DFT results

r2SCAN meta-GGA gives the (111) surface of Hf6Al2N in Fm-3m (20.1 Å film) a density of states within about 0.2 eV of the Fermi level of 0.894 states/eV per atom.

When undoped RbCu2VS4 (Ama2) is measured, the band gap is 1.45 eV (optical measurement). M08-HX gives S-site O (next to 2 Cu and 1 V) in RbCu2VS4 in Ama2 (1 in 16) a calculated widest gap near the Fermi level of 4.818 eV and a calculated gap between filled and empty levels of 4.818 eV.

r2SCAN meta-GGA predicts that Si substituting for C in Hf3AlCN in P-3m1 (1 in 8) has a lattice constant a of 3.265 Å, a lattice constant c of 19.54 Å, a mean distance from the doped site to its 6 nearest neighbours of 2.435 Å and a change in volume per atom of 1.919 %.

DFT (PBEsol) gives Y2SnN in R-3m a calculated band gap of 0.0 eV.